DFT results

When BiCl6Cs2Li [Fm-3m, cubic] is calculated with r²SCAN, the volume is 29.7 Å³ per atom.
We ran MVS on L12 FePt3 (+0.8% (001) biaxial strain) (remark: not the ground state) and found that its net magnetic moment is 1.27 μB per atom. Measurements on unstrained FePt3 (disordered, Fm-3m) find a saturation moment per atom of 1 μB (disordered by plastic deformation, 24.9 at.% Fe).
We ran OFR2 on AgBr3Fr2I3Lu [Fmm2, orthorhombic] and found that its volume is 37.6 Å³ per atom.
When zinc-blende mercury(II) selenide (+1% (110) biaxial strain) is calculated with BEEF-vdW, the volume is 32.3 Å³ per atom. In experiments on unstrained HgSe (F-43m), the volume is 28.15 Å³/atom (diffraction).
When Au2GaZr [Fm-3m, cubic] is calculated with HISS+SOC, the volume is 17.9 Å³ per atom.
When NbNiCu2 [P4mm] (on the lattice of MoNiCu2) is calculated with r2SCAN+rVV10, the density of states within about 0.2 eV of the Fermi level is 0.588 states/eV per atom and the mean Fermi velocity is 4.495 10⁵ m/s.
When Mg3VO4 [P2/c] (-3.6% biaxial strain in the (100) plane) is calculated with GW (G0W0 from r2SCAN), the computed smallest direct gap is 3.645 eV.
When anti-K2NiF4-type Bi2Ca4O (shear strain of +2.25% between the [001] and [110] directions) is calculated with PBE0, the computed band gap is 2.08 eV.
We ran PBEsol on Co3HfIn3Zn3Zr2 [Imm2, orthorhombic] (+1.5% (001) biaxial strain) and found that its volume is 15.9 Å³ per atom.
When AuBa2O6Sc [Fm-3m, cubic] is calculated with PBEsol (remark: without LO-TO splitting), the highest zone-center phonon frequency is 718 cm⁻¹.
When AsBaFMg [P4/nmm, tetragonal] is calculated with DD-RSH-CAM, the computed band gap is 2.60 eV.
When BaNaO6ScW [F-43m, cubic] is calculated with vdW-DF2 (remark: without LO-TO splitting), the highest zone-center phonon frequency is 811 cm⁻¹.
We ran HSE06 on Br4Cl2CsLiSn [C2, monoclinic] (-1% (001) biaxial strain) and found that its computed smallest direct gap is 3.473 eV, its energy relative to the unstrained cell is 0.515 meV/atom and its mean in-plane stress, positive in tension is -0.229 GPa.
We ran TM on Co2FeGa [P4/mmm, tetragonal] (constrained to the Co2FeAl lattice) and found that its density of states within about 0.2 eV of the Fermi level is 0.352 states/eV per atom, its mean Fermi velocity is 4.356 10⁵ m/s, its spin polarisation near the Fermi level is 37.88 % and its largest spin moment on one atom is 2.753 μB.
When CuGa2LiSe4 [I-42m, tetragonal] is calculated with BEEF-vdW, the hole mass (harmonic mean over directions) is 0.353 m_e.
We ran r2SCAN+rVV10 on kesterite copper zinc tin selenide (under 6 GPa) and found that its volume is 21.1 Å³ per atom. As measured, Cu2ZnSnSe4 (I-42m) at ambient pressure has a volume of 22.93 Å³/atom (diffraction).